According to DFT-r2SCAN, a Gd$_{2}$Ru$_{2}$O$_{7}$(110) slab (space group Fd-3m) has a work function Φ of 4.2 eV.
At the DFT-r2SCAN level, the (111) surface of Th4Ni2C5 (space group Pmmm) (no spin) shows a work function Φ of 2.7 eV.
At the DFT-r2SCAN level, a CoSn$_{2}$(301) slab (space group I4/mcm) shows a work function Φ of 4.3 eV.
At the DFT-r2SCAN level, the (110) surface of Ta7W5 (space group P4/mmm) shows a work function Φ of 4.8 eV.
According to DFT-r2SCAN, a Sr$_{9}$Pb$_{3}$N$_{2}$(01-12) slab (space group P-3m1) has a work function Φ of 2.5 eV.
According to DFT-r2SCAN, an ordered Ag$_{2}$Te$_{0.5}$S$_{2.5}$(001) slab (space group I4/m) has a work function Φ of 4.9 eV.
According to DFT-r2SCAN, a VCr$_{8}$(211) slab (space group I4/mmm) has a work function Φ of 4.0 eV.
At the r2SCAN+rVV10 level, a Gd$_{2}$ReC$_{2}$(101) slab (space group Pnma) shows a work function Φ of 3.3 eV.
At the DFT-r2SCAN level, a tetragonal tungsten bronze Ba$_{3}$Nb$_{5}$O$_{15}$(101) slab shows a work function Φ of 2.9 eV.
At the DFT-r2SCAN level, a Ba$_{4}$GaO(112) slab (space group Cmcm) shows a work function Φ of 2.2 eV.
According to DFT-r2SCAN, the (111) surface of Sr (space group Fm-3m) has a work function Φ of 2.7 eV. Experimentally, Sr (Fm-3m) has a work function of 2.59 eV (experimental value quoted from Michaelson's 1977 compilation).
According to DFT-r2SCAN, a Ti$_{3}$CN$_{2}$(103) slab (space group Immm) has a work function Φ of 3.1 eV.
At the DFT-r2SCAN level, a Sc$_{4}$ZrO(001) slab (space group C2/c) shows a work function Φ of 3.1 eV.
At the DFT-r2SCAN level, a Nd$_{5}$AsSe$_{4}$(103) slab (space group Immm) shows a work function Φ of 2.6 eV.
According to DFT-r2SCAN, a Rh$_{4}$ZnSi$_{2}$(101) slab (space group P4/mmm) has a work function Φ of 4.5 eV.
According to DFT-r2SCAN, a TiNbB(111) slab (space group Cmcm) has a work function Φ of 4.3 eV.